Calculated properties

Q: What does LDA give for BN (space group F-43m)?
A: The computed direct band gap is 8.839 eV.
Experimentally, BN (hexagonal (layered), P63/mmc) has a smallest direct gap of 6.42 eV (film, 300 K, photocurrent excitation spectroscopy).